formula & space group & system & functional & result & experimental value \\
\hline
Ga2S3 & Imm2 & no spin & r2SCAN+rVV10 & mean atomic volume 21.4 Å3/atom & Ga2S3 (Cc): volume 21.34 Å³/atom (294 K, diffraction) \\
Rh₃FeCu₂O₇ & No. 160 & - & HSE06 hybrid DFT & computed energy band gap 1.70 eV & - \\
ZrBi₂CaS₆ & No. 12 & - & r2SCAN meta-GGA & E_form -1.22 eV/atom & - \\
Mn₂SrAs₂ & No. 62 & - & r2SCAN meta-GGA & modulus of elasticity in shear 31 GPa; Young's modulus E 79 GPa & - \\